Within r²SCAN, Ta5Mn4Ni [P4/mmm] (+3% biaxial strain in the (001) plane) is found to have a unit-cell edge length a of 3.143 Å, a c lattice constant of 14.84 Å, a D_calc of 13.40 g/cm3, a mean distance to the closest neighbouring atom of 2.664 Å, a distance from tantalum to the closest atom in its first coordination shell of 2.647 Å and a longest Ta bond length in the first coordination shell of 2.693 Å.
β-Al2TiO5 [Cmcm] (+2.4% biaxial strain in the (001) plane) was studied in r²SCAN, where its unit-cell edge length a equals 3.682 Å, its lattice parameter b equals 9.573 Å, its c lattice constant equals 9.494 Å, its D_calc equals 3.609 g/cm3, its mean distance to the closest neighbouring atom equals 1.882 Å and its distance from oxygen to the closest atom in its first coordination shell equals 1.849 Å. Experimentally, Al2TiO5 (pseudobrookite, Cmcm) has a = 3.6 Å (Cmcm setting, single-crystal X-ray diffraction, on the paper's own axes). Experimentally, unstrained Al2TiO5 (orthorhombic, Cmcm) has a density of 3.67 g/cm³ (298 K).